Calculated properties

We ran DFT-LDA on YTiCu (space group P4/nmm) (on the lattice of YScCu) and found that its total magnetic moment per atom is 0.00 μ_B/atom.

We ran MS-B86bl on MnFe2Al (space group Fm-3m) (at the lattice parameters of MnFe2Ga) and found that its total magnetic moment per atom is 0.50 μ_B/atom. In experiments on unstrained MnFe2Al (Fm-3m), the saturation moment per atom is 0.395 μB (magnetization).

We ran r2SCAN meta-GGA on BaEu4Na (space group P4/mmm) and found that its total magnetic moment per atom is 5.37 μ_B/atom.

When manganese monotelluride (space group Cmc2_1) (under biaxial strain of +2.4% in the (100) plane) is calculated with DFT-LDA, the total magnetic moment per atom is 0.00 μ_B/atom.

We ran r2SCAN meta-GGA on KGdTe2 (space group R-3m) and found that its total magnetic moment per atom is 1.75 μ_B/atom.

We ran r2SCAN+rVV10 on CsCuAlF6 (space group C2) and found that its total magnetic moment per atom is 0.11 μ_B/atom.

When Fe2Ga2S5 (space group P-3m1) (-1.2% [11-20] uniaxial strain) is calculated with optB86b-vdW (remark: not the ground state), the total magnetic moment per atom is 0.82 μ_B/atom.

When defect chalcopyrite manganese selenogallate (under biaxial strain of -3.6% in the (001) plane) is calculated with DFT-LDA, the total magnetic moment per atom is 0.71 μ_B/atom.

We ran r2SCAN+rVV10 on L12 FePt3 (remark: not the ground state) and found that its total magnetic moment per atom is 1.19 μ_B/atom. In the lab, FePt3 (disordered, Fm-3m) shows a saturation moment per atom of 1 μB (disordered by plastic deformation, 24.9 at.% Fe).

When Sr2Li2CoO2S2 (space group I4/mmm) (-0.75% [001] uniaxial strain) is calculated with r2SCAN meta-GGA, the total magnetic moment per atom is 0.26 μ_B/atom.

We ran DFT-LDA on MnFeZn4 (space group P4/mmm) (-0.8% uniaxial strain along [100]) and found that its total magnetic moment per atom is 0.83 μ_B/atom.

When AlFeO3 (space group Amm2) is calculated with optB88-vdW (remark: not the ground state), the total magnetic moment per atom is 0.67 μ_B/atom. When AlFeO3 (orthorhombic, Pna21) is measured, the saturation moment per atom is 0.08 μB (powder, approximate, spontaneous magnetization per Fe).

We ran LAK on CdMn2ZrO6 (space group R3) and found that its total magnetic moment per atom is 0.80 μ_B/atom.

When Heusler TiCo2Al (+1% [110] uniaxial strain) is calculated with r2SCAN meta-GGA, the total magnetic moment per atom is 0.25 μ_B/atom. In the lab, unstrained TiCo2Al (L2_1 Heusler, Fm-3m) shows a saturation moment per atom of 0.185 μB.

We ran rMS-RPBEl on MnFe2ZnN (space group P4/mmm) (+2% biaxial strain in (110), no Poisson relaxation) and found that its total magnetic moment per atom is 1.60 μ_B/atom.

We ran DFT (PBEsol) on V6GeSn5 (space group P3m1) (remark: doubtful) and found that its total magnetic moment per atom is 0.06 μ_B/atom.

When Co3PtN (space group Pm-3m) is calculated with r2SCAN+SOC, the total magnetic moment per atom is 1.11 μ_B/atom.

We ran mTASK on MnAlF5 (space group Immm) (under biaxial strain of +2.4% in the (100) plane) and found that its total magnetic moment per atom is 0.71 μ_B/atom.

We ran SCAN+rVV10 on Cd3HgMn2Te6 (space group P3m1) (remark: not the ground state) and found that its total magnetic moment per atom is 0.83 μ_B/atom.

We ran rev-vdW-DF2 on MnReIr10 (space group C2/m) and found that its total magnetic moment per atom is 0.17 μ_B/atom.

When C15 YbCo2 (under biaxial strain of +1% in the (001) plane) is calculated with DFT-LDA (remark: 4f moments left out), the total magnetic moment per atom is 0.43 μ_B/atom.

We ran HSE06 hybrid DFT on rhombohedral lanthanum iron oxide (at 2.5 GPa) and found that its total magnetic moment per atom is 1.00 μ_B/atom. In the lab, LaFeO3 (orthorhombic perovskite, Pnma) at ambient pressure shows a saturation moment per atom of 0.0088 μB (single crystal, in a saturating field, weak ferromagnetic moment of canted antiferromagnet).

We ran DD-r2SCANH on GdCuO2 (space group P63/mmc) and found that its total magnetic moment per atom is 1.75 μ_B/atom.

When L12 Mn3Ge (space group Pm-3m) is calculated with r2SCAN meta-GGA, the total magnetic moment per atom is 2.34 μ_B/atom. Experimentally, Mn3Ge (D0_22, I4/mmm) has a saturation moment per atom of 0.23 μB (298 K, composition Mn3.4Ge).

We ran AM05 on Co2B (space group I4/mcm) and found that its total magnetic moment per atom is 0.58 μ_B/atom. Measurements on Co2B (I4/mcm) find a saturation moment per atom of 0.507 μB (Al2Cu type, bulk magnetic measurements).

We ran DFT-LDA on CoW (space group Pm-3m) (on the lattice of CoFe) and found that its total magnetic moment per atom is 0.00 μ_B/atom.

When Cs2MoOI5 (space group I4mm) is calculated with PBEsol+U (remark: not the ground state), the total magnetic moment per atom is 0.11 μ_B/atom.

When NaTbO2 (space group I4_1/amd) (under biaxial strain of -1% in the (001) plane) is calculated with LDA (VWN), the total magnetic moment per atom is 1.50 μ_B/atom.

We ran TM on TaIrCo4 (space group F-43m) and found that its total magnetic moment per atom is 1.01 μ_B/atom.

We ran HISS on Mg4MnSe2Te3 (space group Imm2) (remark: not the ground state) and found that its total magnetic moment per atom is 0.50 μ_B/atom.

When InFeB2O6 (space group R-3) (+2% strain along the [11-20] axis, no transverse cell relaxation) is calculated with DFT (PBEsol) (remark: not the ground state), the total magnetic moment per atom is 0.50 μ_B/atom.

When GaPV2O8 (space group C2/m) (at the lattice parameters of AlGaV2O8) is calculated with WC, the total magnetic moment per atom is 0.17 μ_B/atom.